First-principles data

Ca(BrO3)2 (Fdd2)
functional: r2SCAN meta-GGA
calculated bandgap: 4.79 eV

BaYCuSe3 (Cmcm)
functional: HSE06 hybrid DFT
calculated bandgap: 1.84 eV

Rb2NaTaS4 (C2)
functional: DD-r2SCANH with spin-orbit coupling
calculated bandgap: 4.88 eV

MnGe4Te5 (Cm)
functional: r2SCAN meta-GGA
calculated bandgap: 0.63 eV

FrTlLu2Se4 (P2/m)
functional: HSE06 with spin-orbit coupling
calculated bandgap: 1.77 eV

SrTiO3 (strontium titanium trioxide) (Ima2, orthorhombic)
functional: r2SCAN meta-GGA
calculated bandgap: 2.40 eV
expt.: SrTiO3 (perovskite, Pm-3m): band gap 3.25 eV (indirect)

Rh2TaSbO8 (Imm2)
functional: HSE06 hybrid DFT
calculated bandgap: 2.41 eV

Ba2In2O5 (barium indium oxide) (Ima2, orthorhombic)
functional: r2SCAN meta-GGA
calculated bandgap: 1.40 eV
expt.: optical gap 2.94 eV (at an unstated temperature, by diffuse reflectance spectroscopy, on a polycrystal)

NiAs-type vanadium(II) sulfide
functional: DFT (PBE)
calculated bandgap: 0.00 eV

layered lithium chromite (R-3m, rhombohedral)
functional: r2SCANh
calculated bandgap: 4.43 eV

HfNi2Zn (Fm-3m)
functional: r2SCAN meta-GGA
calculated bandgap: 0.00 eV

ThTe2 (thorium ditelluride) (R-3m, rhombohedral)
functional: r2SCAN+rVV10
calculated bandgap: 1.47 eV

SnHf2O6 (Pbcn, orthorhombic)
functional: r2SCANh
calculated bandgap: 5.56 eV

CsSn2I5 (Cmmm)
functional: HSE06 hybrid DFT
calculated bandgap: 1.10 eV

Al2Mg2SbSe5 (R-3m, rhombohedral)
functional: HSE06 hybrid DFT
calculated bandgap: 1.08 eV

Mg4LiB3N6 (Im-3m, cubic)
functional: r2SCAN meta-GGA
calculated bandgap: 1.93 eV